Computed values

[r2SCAN] (110)-oriented intermetallic ScPd6Ga2 surface (space group C2/m, no. 12), slab thickness = 7.7 Å: theoretical band gap = 0.0 eV
[HSE06] (0001)-oriented lanthanum lutetium oxide surface (space group R-3, no. 148), slab thickness = 10.2 Å: theoretical band gap = 2.8 eV; vs experimental value: LaLuO3 (Pnma): optical gap = 5.6 eV (at an unstated temperature, on a single crystal)